DFT results

2H-YCuO$_2$ by r²SCAN -> shear modulus of elasticity 36 GPa, Young's modulus E 100 GPa
HT-clinoenstatite magnesium metasilicate by r²SCAN -> shear modulus of elasticity 68 GPa, Young's modulus E 172 GPa; vs measured: MgSiO3 (Ca-poor pyroxene): shear modulus = 76 GPa; MgSiO3 (phase not stated): Young's modulus = 90 GPa (ceramic)
epsilon-tetramanganese nitride by r²SCAN -> shear modulus of elasticity 92 GPa, Young's modulus E 224 GPa
L21 Ni$_2$TaGa by r²SCAN -> shear modulus of elasticity 52 GPa, Young's modulus E 144 GPa
iron(III) oxide bromide (FeOBr) in Pmmn, orthorhombic by r2SCAN+U+rVV10 -> shear modulus of elasticity 27 GPa, Young's modulus E 67 GPa
LiAlGeSe$_4$ in I$\bar{4}$, tetragonal by r2SCAN+rVV10 -> shear modulus of elasticity 18 GPa, Young's modulus E 46 GPa
defect chalcopyrite mercury gallium telluride by r2SCAN+rVV10 -> shear modulus of elasticity 19 GPa, Young's modulus E 47 GPa
Cu$_2$GaS$_3$ in Cc, monoclinic by r2SCAN+rVV10 -> shear modulus of elasticity 31 GPa, Young's modulus E 84 GPa
Fe$_3$Pd$_4$ in I4/mmm, tetragonal by r²SCAN -> shear modulus of elasticity 67 GPa, Young's modulus E 179 GPa
HfMnP in Pnma, orthorhombic by r²SCAN -> shear modulus of elasticity 119 GPa, Young's modulus E 292 GPa
NaCa$_2$Cl$_5$ in Cmcm, orthorhombic by r²SCAN -> shear modulus of elasticity 7 GPa, Young's modulus E 20 GPa
CaCo$_2$Si$_2$ in I4/mmm, tetragonal by r²SCAN -> shear modulus of elasticity 90 GPa, Young's modulus E 217 GPa
barium hexaselenodiphosphate(IV) (Ba$_2$P$_2$Se$_6$) in P2$_1$/c, monoclinic by r²SCAN -> shear modulus of elasticity 12 GPa, Young's modulus E 31 GPa
Sb$_{16}$Se$_{21}$S$_3$ in P$\bar{1}$, triclinic by r2SCAN+rVV10 -> shear modulus of elasticity 14 GPa, Young's modulus E 35 GPa
ThB$_2$C in R$\bar{3}$m, rhombohedral by r²SCAN -> shear modulus of elasticity 131 GPa, Young's modulus E 318 GPa
Ti$_5$Si$_4$ in P4$_1$2$_1$2, tetragonal by r²SCAN -> shear modulus of elasticity 102 GPa, Young's modulus E 250 GPa; vs measured: Young's modulus = 241 GPa (polycrystal, nanoindentation at 50 mN)
Zn$_3$Ta$_2$O$_8$ in C2/c, monoclinic by r²SCAN -> shear modulus of elasticity 46 GPa, Young's modulus E 123 GPa
tetragonal PrPd2P2 in I4/mmm, tetragonal by r²SCAN -> shear modulus of elasticity 60 GPa, Young's modulus E 156 GPa
paraelectric lithium metatantalate by r2SCAN+U -> shear modulus of elasticity 112 GPa, Young's modulus E 273 GPa; vs measured: LiTaO3 (R3c): Young's modulus = 200 GPa (approximate value); LiTaO3 (trigonal, R3c): shear modulus = 92.02 GPa (298 K, Hill average of single-crystal elastic constants)
Ba$_2$Ru$_3$O$_{10}$ in C2/m, monoclinic by r²SCAN -> shear modulus of elasticity 23 GPa, Young's modulus E 62 GPa
NiCo2S4 in C2/m by r²SCAN -> shear modulus of elasticity 59 GPa, Young's modulus E 146 GPa
YAgTe$_2$ in P$\bar{4}$2$_1$m, tetragonal by r²SCAN -> shear modulus of elasticity 22 GPa, Young's modulus E 57 GPa
LaIr$_2$Ge$_2$ in P4/nmm, tetragonal by r²SCAN -> shear modulus of elasticity 58 GPa, Young's modulus E 156 GPa
DyMgSn in I4/mmm, tetragonal by r2SCAN+rVV10 -> shear modulus of elasticity 43.9 GPa, Young's modulus E 107 GPa
TaRu7 in P-6m2 by r²SCAN -> shear modulus of elasticity 162 GPa, Young's modulus E 415 GPa
SrAl2S4 in Fddd by r²SCAN -> shear modulus of elasticity 26 GPa, Young's modulus E 65 GPa
Co2MnAl in Fm-3m by r²SCAN -> shear modulus of elasticity 118 GPa, Young's modulus E 296 GPa
Ba3MgSb2O9 in P63/mmc by r²SCAN -> shear modulus of elasticity 58 GPa, Young's modulus E 147 GPa
zirconium monoboride (ZrB) in R$\bar{3}$m, rhombohedral by r²SCAN -> shear modulus of elasticity 92 GPa, Young's modulus E 231 GPa
Nb4GaC2 in Cmcm by r²SCAN -> shear modulus of elasticity 108 GPa, Young's modulus E 279 GPa
LaPt$_2$GaSi in P4/nmm, tetragonal by r²SCAN -> shear modulus of elasticity 39 GPa, Young's modulus E 108 GPa
GdCoGa5 in P4/mmm by r²SCAN -> shear modulus of elasticity 62 GPa, Young's modulus E 153 GPa